DFT results

Rb2Ge2Se5 (P21/c), on the lattice of K2Ge2Se5
functional: r2SCAN+rVV10
remark: doubtful
electron band mass: 0.45 m₀

Al<sub>8</sub>As<sub>5</sub>PSb<sub>2</sub> (R3m)
functional: PET-OMat-S (machine-learned potential)
cell volume per atom: 24.8 Å³ per atom

ordered Mo<sub>0.75</sub>W<sub>0.25</sub>S<sub>2</sub> (Imm2)
functional: r2SCAN-L
remark: doubtful: it includes the strain energy of another functional's geometry
E<sub>f</sub>: -0.97 eV per atom

RbTlAg2Te2 (Pnnm), P2/m order with 75% unlike pairs
functional: PBEsol
remark: doubtful: a label or description may not fit the structure that was computed
total energy minus that of the P-3m1 configuration in which 25% of pairs are unlike: 15.74 meV per atom

ordered Sn<sub>0.75</sub>Ge<sub>0.25</sub>S (R3m)
functional: PBEsol
Hill-averaged shear modulus G<sub>H</sub>: 18.49 GPa
E<sub>Hill</sub>: 48.98 GPa
single-crystal elastic constant C11: 73.66 GPa
single-crystal elastic constant C12: 28.47 GPa
single-crystal elastic constant C13: 40.83 GPa
single-crystal elastic constant C33: 53.40 GPa

Al<sub>12</sub>CuPt (R-3)
functional: WC
DOS near E<sub>F</sub> (about ±0.4 eV): 0.371 states/eV per atom

Ge<sub>4</sub>S<sub>3</sub>SnTe<sub>2</sub> (R3m), +2.4% biaxial strain parallel to (0001)
functional: r2SCAN
cell volume per atom: 25.0 Å³ per atom

CClN (R3m)
functional: LDA
electron band mass: 1.23 m₀

Ti2Fe2Rh2InAl (P-4m2)
functional: HSE06
E<sub>f</sub>: -0.51 eV per atom

NbSe<sub>2</sub> (niobium diselenide) (P6<sub>3</sub>/mmc), uniaxial strain ε = -1.5% along [1-100]
functional: rev-vdW-DF2
cell volume per atom: 21.2 Å³ per atom
experiment: unstrained NbSe2 (P-6m2): volume 22.24 Å³/atom (diffraction)

C<sub>14</sub>H<sub>16</sub>P<sub>2</sub>S<sub>6</sub> (P-1), at 4 GPa
functional: PBEsol+D3(BJ)
theoretical smallest valence-to-conduction band gap at the same k-point: 0.395 eV

Hf3TiO2 (C2/m)
functional: SevenNet-0 (machine-learned potential)
E<sub>f</sub>: -1.68 eV per atom

Cu<sub>3</sub>SbTe<sub>4</sub> (Pmm2), atomic ordering with Aem2 symmetry
functional: PET-OMat-S (machine-learned potential)
E<sub>f</sub>: -0.03 eV per atom

Ga<sub>3</sub>Y<sub>5</sub> (P6<sub>3</sub>/mcm)
functional: PET-OMAD-S (machine-learned potential)
cell volume per atom: 25.3 Å³ per atom
experiment: Ga3Y5 (P4/ncc): volume 25.85 Å³/atom (diffraction)

Be<sub>2</sub>Mg<sub>3</sub>Se<sub>2</sub>Te<sub>3</sub> (Imm2)
functional: HSE06
theoretical smallest valence-to-conduction band gap at the same k-point: 2.902 eV

BiGa<sub>3</sub>PSb (P3m1)
functional: PBEsol+D3(BJ)
cell volume per atom: 25.9 Å³ per atom

GeSi<sub>3</sub>Sn<sub>2</sub> (P3m1), -1% biaxial strain parallel to (0001)
functional: r2SCAN
DOS near E<sub>F</sub> (about ±0.4 eV): 0.153 states/eV per atom
strain energy per atom: 2.464 meV per atom
mean in-plane normal stress in the tension-positive convention: -1.566 GPa

CoNi<sub>3</sub>Si<sub>4</sub>V<sub>4</sub> (Pmm2)
functional: LDA
DOS near E<sub>F</sub> (about ±0.4 eV): 0.671 states/eV per atom

chalcopyrite ZnGeAs2 (I-42d), +2% biaxial strain in the (100) plane
functional: HSE06
theoretical E<sub>g</sub>: 0.79 eV
experiment: unstrained ZnGeAs2 (chalcopyrite, I-42d): band gap 1.15 eV (300 K)

AgCdCuGeSe<sub>2</sub>Te<sub>2</sub> (P1), +2% strain along the [010] axis, no transverse cell relaxation
functional: HSE06
theoretical smallest valence-to-conduction band gap at the same k-point: 0.604 eV

Mg3Cd3S4Se2 (P3m1)
functional: PET-OMAD-S (machine-learned potential)
E<sub>f</sub>: -0.97 eV per atom

Cu<sub>4</sub>IrPt<sub>5</sub> (P4/mmm)
functional: PBEsol
bulk modulus K: 243 GPa

Al<sub>2</sub>CoRh (Fm-3m)
functional: PBEsol
DOS near E<sub>F</sub> (about ±0.4 eV): 0.411 states/eV per atom

CoNi<sub>3</sub>Pt<sub>3</sub> (Imm2), at the lattice parameters of CoAu<sub>3</sub>Ni<sub>3</sub>
functional: PBEsol
average nearest-neighbour interatomic distance: 2.552 Å
Pt-site bond distance averaged over the first neighbor shell: 2.713 Å